DFT results

MACE-MPA-0 (machine-learned potential) predicts that VTiO₄ (P4̄2₁m, No. 113) has a volume of 10.5 Å³ per atom.
HSE06 predicts that a (001)-oriented slab of BiLa (~10 Å thick, outermost La replaced by Lu) has a work function of 4.32 eV.
PBE predicts that the V_Zn⁰ defect in ZnMgSe₂ (P3m1, No. 156) (36-atom supercell) has a net spin moment of the cell of 1.999 μB and a largest spin moment on one atom of 0.212 μB.
PBEsol predicts that the Fe_Co defect (next to 6 Co, 6 Ge and 1 Si) in Co₄SiGe₃ (R3, No. 146) (biaxially strained by -1% in the (0001) plane ({111} in cubic notation), 12.5% replaced by iron) has a net spin moment of the cell of 1.048 μB and a largest spin moment on one atom of 0.561 μB.
PBE predicts that the (100) surface of Al₂NiPt (Pmn2₁, No. 31) (4.1 Å thick film) has a mean distance to the nearest neighbour of 2.489 Å, a distance between the film's outermost nuclei of 2.134 Å and a shortest distance between two atoms of 2.446 Å.
PBE gives Al₃CuHf₂ (Cm, No. 8) (remark: doubtful: it includes the strain energy of another functional's geometry) an energy of formation of -0.40 eV per atom.
PBEsol gives the (110) surface of SiO₂ (C222₁, No. 20) (4.3 Å thick film) a theoretical band gap of 5.53 eV. Experimentally, bulk SiO2 (phase not stated) has a band gap of 9.0 eV (indirect).
PBE gives the (112̄0) surface of hcp Rh (P6₃/mmc, No. 194) (5.5 Å thick film) a mean distance to the nearest neighbour of 2.606 Å, a distance between the film's outermost nuclei of 3.845 Å and a shortest distance between two atoms of 2.606 Å.
PBEsol predicts that the (100) surface of SnCuAg₂ (Pmn2₁, No. 31) (6.9 Å thick film) has a surface energy of 0.86 J/m².
rev-vdW-DF2 gives a sheet of TlI (Cmcm) (1 layer) a cleavage energy of 0.31 J/m².
LAK predicts that the W_Mo defect in MoNbN₂ (P3̄m1, No. 164) (1-in-8 replacement) (remark: doubtful: it includes the strain energy of another functional's geometry) has a substitution energy of 0.41 eV.
PET-OMat-S (machine-learned potential) gives the V_Ru⁰ defect in AlPd₄RuI₂ (I4/mmm, No. 139) (pure-element reservoirs, 32-atom supercell) (remark: doubtful: it includes the strain energy of another functional's geometry) a defect formation energy of 0.12 eV.
r2SCAN predicts that Cd₄Ag₇Cu (P3̄m1, No. 164) has a theoretical band gap of 0.00 eV.
LDA predicts that the V_Mo⁰ defect in MoTiSi₄ (P2/c, No. 13) (24-atom supercell) has a density of states within about 0.4 eV of the Fermi level of 0.368 states/eV per atom.
PBE gives the (010) surface of SnSi₂CGe₂ (Imm2, No. 44) (3.9 Å thick film) a mean distance to the nearest neighbour of 2.304 Å, a distance between the film's outermost nuclei of 3.086 Å and a shortest distance between two atoms of 1.961 Å.
PBEsol gives the (010) surface of SrBa (Cmmm, No. 65) (16.8 Å thick film) a surface energy of 0.39 J/m².
PBE gives the (112̄0) surface of α-GeTe (12.7 Å thick film) a surface energy of 0.23 J/m².
optB86b-vdW gives the (001) surface of Al₃Ru₂ (I4/mmm, No. 139) (21.4 Å thick film) (remark: doubtful) a density of states within about 0.2 eV of the Fermi level of 0.228 states/eV per atom.
HSE06@PBE gives SnPbS₂ (Amm2, No. 38) (remark: doubtful) a theoretical smallest direct gap of 1.679 eV.
HSE06 gives orthorhombic InS (Pnnm, No. 58) a theoretical band gap of 1.68 eV. In experiments on it, the band gap is 1.9 eV (single crystal, 300 K, optical measurements).
PBE+D3(BJ) predicts that a sheet of LaOBiS2 (P4/nmm) (1 layer) has an electron affinity of 4.25 eV.
PBE gives the (100) surface of C11b WSi₂ (9.7 Å thick film) a density of states within about 0.2 eV of the Fermi level of 0.527 states/eV per atom.
PET-MAD-S 1.6 (machine-learned potential) gives TaNbC2 (P-6m2) a volume of 11.7 Å³ per atom.
PET-OMAD-S (machine-learned potential) gives the Ag_Sc defect in fcc Sc (1-in-27 replacement) a substitution energy of -0.24 eV.
PBE predicts that MoVN₂ (P6̄m2, No. 187) has a volume of 9.4 Å³ per atom.
rev-vdW-DF2 predicts that the (11-20) surface of InBNSb (P3m1) (7.2 Å film) has an ionization potential of 4.44 eV.
PBEsol gives the (112̄0) surface of Mg₅S₄Se (R3m, No. 160) (8.1 Å thick film) an electron affinity of 3.28 eV.
MACE-MPA-0 (machine-learned potential) predicts that AlGaN₂ (Pmc2₁, No. 26) has a volume of 11.2 Å³ per atom.
PBE predicts that Al₂Sc₂YN₅ (R3m, No. 160) has an energy of formation of -1.45 eV per atom.
PBEsol predicts that the V_K⁰ defect in Ti₂LaKO₆ (P4/mmm, No. 123) (40-atom supercell) (remark: doubtful) has a net spin moment of the cell of 0.273 μB and a largest spin moment on one atom of 0.022 μB.
r2SCAN+rVV10 gives Bi2Sb2Se3Te3 (Pm) (remark: doubtful: it includes the strain energy of another functional's geometry) an energy of formation of -0.25 eV per atom.
PBEsol gives Al substituting for Co (site 1 of 2) in MgCo3O4 (P2/m) (1 in 12) a substitution energy of -4.42 eV.